DFT results

Crystal  Symmetry  System  Theory  Remark  Result  measured
1T-tin diselenide  P-3m1  +6.75% shear strain between [11-20] and [1-100]  HSE06  -  calculated lowest direct bandgap 1.552 eV  unstrained SnSe2 (P-3m1): smallest direct gap = 1.62 eV (optical measurement)
Ir4Mn3SrO12  Im-3  -  r2SCAN  -  largest single-site spin moment (m_max) 3.930 μ_B  -
famatinite Cu3SbS4  I-42m  +3% biaxial strain in the (100) plane  r2SCAN  -  unit cell dimension c 11.06 Å; theoretical density 4.629 g/cc; mean nearest-neighbour (NN) spacing 2.323 Å; minimum first-shell distance around S 2.303 Å; longest S bond length in the first coordination shell 2.454 Å; out-of-plane strain ε_⊥ for the (100) orientation -3.821 %  unstrained Cu3SbS4 (famatinite, I-42m): a = 5.384, c = 10.77 Å (299 K, X-ray diffraction), density = 4.57 g/cm³
CuAuCs2O2  C2/m  -  r2SCAN  -  lowest optical phonon frequency at Γ (imaginary shown as negative) 29.68 cm-1  -
zinc-blende gallium antimonide  -  -  PET-OMat-S (machine-learned potential)  -  empirical-model Hv 4.540 GPa; longitudinal sound speed in the polycrystalline material 4.023 km s⁻¹; polycrystalline shear wave velocity 2.383 km s⁻¹; Debye temperature from elastic constants 252.8 K  Knoop hardness = 4.5 GPa, longitudinal speed of sound = 4.26 km/s (298 K), transverse speed of sound = 2.52 km/s, Debye temperature = 266 K (zincblende, 300 K)
ZrHfAl4C5  R3m  -3% biaxial strain in the (0001) plane  r2SCAN+rVV10  -  D(E) averaged from about 0.4 eV below to about 0.4 eV above E_F 0.148 states/eV per atom  -
hcp Pd  P63/mmc  -  PBEsol  -  average volume per atom 14.6 Å3/atom  Pd (Fm-3m): volume = 14.71 Å³/atom (diffraction)
cubic SrTiO3  Pm-3m  +2.25% uniaxial strain along [111]  HSE06  -  calculated VBM–CBM gap 3.12 eV  unstrained SrTiO3 (Pm-3m): band gap = 3.22 eV (ellipsometry)
Ag6STeI2  C2  -1.5% uniaxial strain along [001]  PET-OMAD-S (machine-learned potential)  -  average volume per atom 24.8 Å3/atom  -
Al8NiLa2  P4/mmm  -  MS2  -  D(E) averaged from about 0.4 eV below to about 0.4 eV above E_F 0.379 states/eV per atom  -
Al2PbCeO6  R32  -  PBE  -  E_f -2.64 eV atom⁻¹  -
Si7Ge3Sn4  R3m  at 1.5 GPa  PBEsol  -  average volume per atom 23.8 Å3/atom  -
wurtzite magnesium telluride  -  +0.75% biaxial strain in the (0001) plane  optB88-vdW  -  lowest optical phonon frequency at Γ (imaginary shown as negative) 49.95 cm-1  -
ordered In0.5Ga0.5Se0.25Te0.75  Fmm2  -  HSEsol  -  calculated VBM–CBM gap 0.00 eV  -
Al2InAs3  Imm2  -  PET-OMAD-S (machine-learned potential)  -  bulk modulus 62 GPa  -
W5Ta  Cmmm  -  PET-OMat-S (machine-learned potential)  -  bulk modulus 276 GPa  -
ordered Ga0.5Al1.5O3  R3  +4.5% shear strain between [11-20] and [1-100]  PBEsol  -  mean nearest-neighbour (NN) spacing 1.862 Å; minimum first-shell distance around Ga 1.891 Å; longest Ga bond length in the first coordination shell 2.139 Å  -
Ru4Ge3C  R3  +1% uniaxial strain along [0001]  PBE  -  lowest optical phonon frequency at Γ (imaginary shown as negative) 116.6 cm-1  -
SnPbCs2I6  P4/m  -  HSE06@PBE  -  calculated lowest direct bandgap 0.953 eV  CsPb0.5Sn0.5I3 (alloy, Pnma): band gap = 1.34 eV (film, optical absorption)
As2Te3 (arsenic telluride)  -  2D form, +0.8% biaxial strain in its plane  CHGNet 0.3.0 (machine-learned potential)  -  lowest optical phonon frequency at Γ (imaginary shown as negative) -28.13 cm-1  -
MgAg2SiS4  I-4  -  SevenNet-0 (machine-learned potential)  -  single-crystal elastic constant C44 17.49 GPa  -
ordered W0.5Mo0.5O3  P4/mmm  -  SCAN  doubtful: it includes the strain energy of another functional's geometry  E_f -2.12 eV atom⁻¹  -
W6Nb  C2/m  +1% biaxial strain in the (001) plane  PBE  -  lattice constant a 18.60 Å; length of lattice vector b 4.567 Å; unit cell dimension c 2.744 Å; theoretical density 17.13 g/cc; mean nearest-neighbour (NN) spacing 2.744 Å; minimum first-shell distance around Nb 2.744 Å  -
ordered MgS0.25Se0.25Te0.5  P-42m  +1% biaxial strain in the (001) plane  HSE06@PBE  -  calculated VBM–CBM gap 2.62 eV  -
Co6MoTa  P-6m2  -0.75% biaxial strain in the (0001) plane  PBEsol  -  average volume per atom 11.2 Å3/atom  -
AlInO3  R32  -4.5% biaxial strain in the (0001) plane, other dimensions held  HSE06@PBE  -  calculated VBM–CBM gap 5.05 eV  -
ordered ZnSn0.5Si0.5O3  R3  +1.2% biaxial strain in the (0001) plane  PBEsol  -  lattice constant a 5.139 Å; unit cell dimension c 13.57 Å; theoretical density 5.997 g/cc; mean nearest-neighbour (NN) spacing 1.885 Å; minimum first-shell distance around Zn 1.983 Å; longest Zn bond length in the first coordination shell 2.252 Å  -
PtZrS4  P2/m  -4.5% biaxial strain in the (100) plane, other dimensions held  PBE+rVV10L  doubtful: the gap is so narrow that the bands may be inverted  CBM effective mass 0.59 mₑ  -
Ni5Pd2PtSi8  Pm  -3% biaxial strain in the (100) plane  PBEsol  -  D(E) averaged from about 0.4 eV below to about 0.4 eV above E_F 0.273 states/eV per atom; strain energy 21.98 meV per atom; average in-plane stress (tensile positive) -9.024 GPa  -
Cd3B2Pb3C2  P-6m2  -  PET-MAD-S 1.6 (machine-learned potential)  -  average volume per atom 19.4 Å3/atom  -
hexagonal indium nitride  -  -  MACE-MPA-0 (machine-learned potential)  -  average volume per atom 16.2 Å3/atom  volume = 15.39 Å³/atom (diffraction)
Zr2Cu  C2/m  -3.6% biaxial strain in the (010) plane  PBEsol  -  D(E) averaged from about 0.2 eV below to about 0.2 eV above E_F 1.063 states/eV per atom; strain energy 25.38 meV per atom; average in-plane stress (tensile positive) -5.640 GPa  -